DFT results

Q: What does r2SCAN give for AgTiZr (#129)?
A: The formation energy is -0.1 eV atom⁻¹.

Q: What does PET-OMat-S (machine-learned potential) give for Cu$_{3}$Al$_{2}$Mo$_{3}$ (#115) (remark: without LO-TO splitting)?
A: The top zone-centre optical mode is 323 cm^-1.

Q: What does GW (G0W0 from HSE06) give for In$_{2}$TlKCl$_{4}$ (#10) (using the RbTlIn$_{2}$Cl$_{4}$ cell parameters)?
A: The calculated energy gap is 3.7 eV.

Task: estimate the Stillinger-Weber (force field) result for ZnCd$_{5}$Te$_{2}$S$_{2}$Se$_{2}$ (#8).
Answer: shear sound speed (polycrystalline) 2.291 km s⁻¹ and θ$_{D}$^el 251.2 K

Task: estimate the r2SCAN+SOC result for Sb$_{4}$S$_{5}$Te (#12).
Answer: DOS within ~0.2 eV of E$_{F}$ 0.037 states/eV per atom

Q: What does vdW-DF-cx give for CuRh$_{3}$Ca$_{2}$ (#166)?
A: The DOS within ~0.2 eV of E$_{F}$ is 0.998 states/eV per atom.

Q: What does r2SCAN give for Ge$_{6}$S$_{3}$Se$_{2}$Te (#12)?
A: The cell volume per atom is 23 Å³ per atom.

Task: estimate the r2SCAN result for ZnBeS$_{2}$ (#26).
Answer: calculated minimum vertical band gap 3.896 eV

Task: estimate the HISS result for InB$_{3}$P$_{4}$ (#8) (remark: doubtful).
Answer: calculated energy gap 0.8 eV

Task: estimate the PBEsol result for IrAgK$_{2}$Cl$_{6}$ (#164) (uniaxial strain ε = +0.5% along [1$\bar{1}$00]).
Answer: cell volume per atom 27 Å³ per atom

Task: estimate the rVV10 result for 1T-TiS2 (P-3m1).
Answer: cell volume per atom 20 Å³ per atom
In the lab, it shows a volume of 18.96 Å³/atom (diffraction).

Task: estimate the rSCAN result for B$_{5}$N$_{3}$As$_{2}$ (#44).
Answer: DOS within ~0.2 eV of E$_{F}$ 0.024 states/eV per atom

Q: What does r2SCAN give for GaInS$_{2}$Se (#8)?
A: The CBM effective mass is 0.21 m0.

Q: What does PET-OMat-S (machine-learned potential) give for Mg2ZnY2Mn intermetallic (I4mm) (remark: doubtful: the cell and its end members may not have kept one structure)?
A: The energy relative to the composition-weighted average of Mg$_{3}$Y$_{2}$Mn and Zn$_{3}$Y$_{2}$Mn in their P4/mmm forms is 17.74 meV atom⁻¹.

Q: What does r2SCAN give for Na$_{2}$CaSiSTe$_{3}$ (#8) (using the CaAg$_{2}$SiSTe$_{3}$ cell parameters) (remark: without LO-TO splitting)?
A: The top zone-centre optical mode is 505 cm^-1.

Task: estimate the LDA result for C (#227) ((110)-plane biaxial strain: +1.5%).
Answer: calculated minimum vertical band gap 5.154 eV
In the lab, unstrained C (diamond, Fd-3m) shows a smallest direct gap of 7.35 eV.